Q: What does r²SCAN+rVV10 give for Sn3Ge3Se2Te4 in Cm (at 1.5 GPa) (remark: without LO-TO splitting)?
A: The highest phonon wavenumber at q = 0 (without LO–TO splitting) is 173 cm-1.

Q: What does HISS give for W3V in Cmmm?
A: The mean atomic volume is 15.1 Å^3/atom.

Q: What does HSE give for K2SnTaO6 in Fm-3m?
A: The min. optical phonon freq. at Γ (imag. as negative) is 168.0 cm-1.

Q: What does SCAN give for AgGeP in R3m (in the AuGeP lattice)?
A: The theoretical energy band gap is 0.83 eV.

Q: What does HSE12+SOC give for Cs2ZrCl6 in P-3m1?
A: The theoretical energy band gap is 5.48 eV.
Experiment gives Cs2ZrCl6 (Fm-3m) an optical gap of 4.77 eV (nanostructure, UV-visible absorption onset).

Task: estimate the GGA-PBEsol result for rhombohedral LAO (under +0.75% shear between [1-100] and [11-20]) (remark: without LO-TO splitting).
Answer: highest phonon wavenumber at q = 0 (without LO–TO splitting) 752 cm-1

Task: estimate the r²SCAN result for InAl4N5 in R-3m.
Answer: cell parameter a 2.941 Å, unit-cell parameter c 36.41 Å, ρ 5.346 g/cm³, mean nearest-neighbour distance 2.064 Å, minimum distance from In to its nearest neighbors 2.252 Å and longest In–neighbour distance in the first coordination sphere 2.252 Å

Q: What does rVV10 give for GaBr2I in C2/m?
A: The shear sound speed (polycrystalline) is 1.145 km/s and the θ_D from elastic constants is 118.3 K.

Q: What does r²SCAN give for CdPt2In in Pmm2?
A: The min. optical phonon freq. at Γ (imag. as negative) is 21.45 cm-1.

Q: What does DFT-LDA give for Pb4CdTe5 in I4/m (remark: doubtful: it includes the strain energy of another functional's geometry)?
A: The E_form is -0.29 eV atom⁻¹.

Q: What does HSE give for ordered Sc0.25Ga0.5Al0.25N in P2/m (in the ScIn2AlN4 lattice)?
A: The theoretical energy band gap is 1.88 eV.

Q: What does r²SCAN give for ordered Ga0.25Al0.75N in P3m1?
A: The cell parameter a is 3.125 Å, the unit-cell parameter c is 10.07 Å, the ρ is 4.028 g/cm³, the mean nearest-neighbour distance is 1.899 Å, the minimum distance from Al to its nearest neighbors is 1.894 Å and the longest Al–neighbour distance in the first coordination sphere is 1.897 Å.

Task: estimate the DFT-LDA result for Ta5Rh in C2/m.
Answer: mean density of states in a window of roughly ±0.2 eV centred on E_F 0.596 states/eV per atom

Task: estimate the HSE result for Sc4BiSb3 in Cmmm.
Answer: min. optical phonon freq. at Γ (imag. as negative) 63.14 cm-1

Q: What does r²SCAN give for ordered Au2Te0.5Se2.5 in I4/m?
A: The bulk modulus B_0 is 88 GPa.

Task: estimate the rVV10 result for InGaSe2Te in Cm ((001) biaxial strain, ε = -0.75%).
Answer: energy difference ΔE with respect to the unstrained lattice 0.929 meV/atom and average in-plane stress (tensile positive) -0.697 GPa

Task: estimate the GGA-PBEsol result for Cd2Rh2Ge in C2/m.
Answer: mean atomic volume 17.2 Å^3/atom

Task: estimate the r²SCAN result for Sn2Ge2STe3 in Pm.
Answer: theoretical energy band gap 0.46 eV

Q: What does GGA-PBEsol give for Ba2Al3GaTe8 in P-42m?
A: The E_form is -0.83 eV atom⁻¹.

Task: estimate the SOGGA result for Ta2Ti2GeSi in P4mm.
Answer: theoretical energy band gap 0.00 eV

Q: What does HSE give for SnPbGe3Si3 in Pm (remark: doubtful: the gap is so narrow that the bands may be inverted)?
A: The reciprocal of the direction-averaged inverse hole effective mass is 0.059 m0.

Task: estimate the DD-PBE0 result for Ba5SrSe2Te4 in C2/m.
Answer: theoretical energy band gap 2.77 eV

Q: What does BEEF-vdW give for ordered PtS1.5Te0.5 in P3m1 (remark: doubtful: it relaxed to a cell whose proportions differ from the given one's by over 8%)?
A: The mean atomic volume is 22.9 Å^3/atom.

Task: estimate the r²SCAN result for ordered MgSn0.5Si0.5N2 in I-42m (external pressure of 10 GPa).
Answer: min. optical phonon freq. at Γ (imag. as negative) 210.3 cm-1, average lattice thermal conductivity at 300 K 60.62 W m⁻¹ K⁻¹, basal-plane (⊥ c) lattice thermal conductivity at T = 300 K 65.31 W m⁻¹ K⁻¹, lattice thermal conductivity κ_L along c at 300 K 51.23 W m⁻¹ K⁻¹ and mean phonon thermal conductivity κ_ph at 300 K, excluding phonon-isotope scattering 68.48 W m⁻¹ K⁻¹

Q: What does r²SCAN+rVV10 give for CaTlSCl in R3m?
A: The cell parameter a is 4.041 Å, the unit-cell parameter c is 23.31 Å, the ρ is 4.716 g/cm³ and the mean nearest-neighbour distance is 2.835 Å.

Q: What does DFT-LDA give for HfPd6In in P4/mmm?
A: The mean density of states in a window of roughly ±0.2 eV centred on E_F is 0.366 states/eV per atom.

Q: What does r²SCAN give for Ca2LaRuO6 in P-1 (on the lattice of Ba2LaRuO6)?
A: The net spin moment is 0.30 μB/atom.

Task: estimate the r²SCAN result for ZrMo2O8 in C2/c (-0.75% uniaxial strain along [001]) (remark: without LO-TO splitting).
Answer: highest phonon wavenumber at q = 0 (without LO–TO splitting) 1025 cm-1

Task: estimate the r²SCAN+D3(BJ) result for Ba3La4O9 in R32.
Answer: min. optical phonon freq. at Γ (imag. as negative) -31.54 cm-1, average high-frequency dielectric constant 3.982, n_∞ (orientational average) 1.996 and linear birefringence (e-ray index minus o-ray index) -0.015

Task: estimate the r²SCAN+rVV10 result for SrCa2Si in P4/mmm (in the SrCa2Ga lattice).
Answer: mean density of states in a window of roughly ±0.2 eV centred on E_F 0.813 states/eV per atom and average v_F 3.971 10⁵ m/s

Task: estimate the HSE result for Lu5Co4Cu in P4/mmm.
Answer: net spin moment 0.29 μB/atom

Task: estimate the rVV10 result for C2HgN2S2 in P2_1/c.
Answer: mean atomic volume 19.4 Å^3/atom
As measured, C2HgN2S2 (C2/m) has a volume of 20.12 Å³/atom (diffraction).